First-principles data

Ba₃Zn₂In in P4/mmm by r²SCAN → electric field gradient (EFG) V_zz at zinc nuclei 0.70 ×10²¹ V/m², Zn-site field-gradient asymmetry parameter 0.00, abs(C_Q) for Zn 2.06 MHz, highest Zn NQR frequency 0.618 MHz, electric field gradient (EFG) V_zz at indium nuclei -6.11 ×10²¹ V/m², In-site field-gradient asymmetry parameter 0.00
CsAu(SeO₄)₂ in C2/m by r²SCAN → ratio of bulk to shear moduli (K/G) 1.71, longitudinal wave speed c_L 2.90 km s⁻¹, shear sound velocity 1.66 km s⁻¹, average sound velocity 1.85 km s⁻¹, Debye characteristic temperature 213 K, minimal lattice thermal conductivity (k_min) 0.52 W/mK
Ni₁₂IrPt₃ in P4/mmm by r²SCAN → size of the spin moment per nickel atom with spin-orbit interaction included 0.94 μ_B, size of the spin moment per iridium atom with spin-orbit interaction included 0.83 μ_B, size of the spin moment per platinum atom with spin-orbit interaction included 0.36 μ_B, net spin magnetisation including spin-orbit coupling 12.38 μB per formula unit
CoNi₆Cu₂ in P6̄m2 by r²SCAN → density ρ 9.16 g/cm^3
Sr4Zr3TiO12 in P-1 by r²SCAN → effective mass of electrons along the crystallographic b axis 0.57 m0, m_e* along a 0.62 m0
Mn4CrS8 in R-3m by r²SCAN → K_0 60 GPa
ZrW2O8 in Pmn21 by HSE → calculated band gap 5.0 eV; vs lab value: ZrW2O8 (P213): optical gap = 4.0 eV (at an unstated temperature)
La₂C₂Bi in C2/c by r²SCAN → smallest carbon–carbon separation d_min 1.29 angstrom, distance between the nearest lanthanum and carbon atoms 2.62 angstrom, distance between the nearest lanthanum and bismuth atoms 3.28 angstrom
Ag₂MnSnTe₄ in I4̄2m by r²SCAN+rVV10 → mean Bader effective charge Q_B of Ag 0.13 e, mean Bader effective charge Q_B of Mn 0.96 e, mean Bader effective charge Q_B of Sn 0.82 e, mean Bader effective charge Q_B of Te -0.51 e
CaBiO₃ in P2₁/c by r²SCAN → formation energy -2.0 eV/atom
PbNpBr6 in C2/m by r²SCAN+rVV10 → in-plane effective electron mass m*_e,∥ 1.2 m0, electron density-of-states effective mass 3.2 m0, effective density of states for electrons at T = 300 K 1.5e+20 cm^-3, CB1–CB2 separation within the CBM spin channel 0.12 eV, energy offset to the CBM of the other spin channel 0.79 eV, effective mass (holes) 1.6 m0
NiFeTeO₆ in P4₂nm by r²SCAN+U shifted to the HSE06 gap → calculated onset–gap separation (E_onset − E_gap) 0.05 eV, absorption threshold for vertical transitions at α = 10 μm⁻¹ 1.60 eV, absorption coefficient at 589 nm from direct transitions 51 per μm, ideal PCE at 0.5 μm absorber thickness (direct transitions only) 30.6 %